First-principles data

| crystal | symmetry | system | functional | remark | result | expt. |
|---|---|---|---|---|---|---|
| CuHgSeCl | Pbam | - | DFT-r2SCAN | - | net magnetization 0.0 μB/atom | - |
| K3SiF7 | P4/mbm | - | r2SCAN+rVV10 | - | static dielectric constant κ 7 | - |
| Na2TiO3 | C2/m | - | evGW0 | - | calculated band-gap energy 6.0 eV | - |
| Rb3NaPb4O6 | R3 | - | DFT-r2SCAN | - | crystallographic density Dx 6.29 g cm⁻³; E_compound − E_competing phases 26 meV atom⁻¹; atomization energy per atom 3.63 eV/atom | - |
| PbHg2I6 | P1 | - | r2SCAN+rVV10 | - | crystallographic density Dx 6.17 g cm⁻³; E_compound − E_competing phases 20 meV atom⁻¹; atomization energy per atom 1.92 eV/atom | - |
| YbIr2Si2 | I4/mmm | - | DFT-r2SCAN | the magnetic order is undecided | largest local moment 0.26 Bohr magnetons; spontaneous magnetization 0.04 T; Fermi-level spin polarization magnitude 50 %; energy of the lowest non-ferromagnetic order relative to the ferromagnetic state 2 meV per magnetic atom | - |
| ordered W0.5Mo0.5Se2 | Pmma | - | DFT-HSE06 | - | calculated band-gap energy 1.6 eV | W0.5Mo0.5Se2 (monolayer, P63/mmc): optical gap = 1.57 eV (monolayer, 300 K, photoluminescence) |
| LiCu2TaS4 | P-42m | temperature: 300 | Boltzmann equation in PET-MAD, on a structure that the potential relaxed and DFT didn't | - | wave-like tunneling fraction of κL at 300 K from the Boltzmann transport equation with a machine learning potential 2 %; four-phonon scattering fraction for heat-carrying phonons at 300 K (BTE, MLIP) 15 %; thermal-conductivity-weighted median phonon mean free path at 300 K from the BTE with a machine-learning interatomic potential 75.3 nm | - |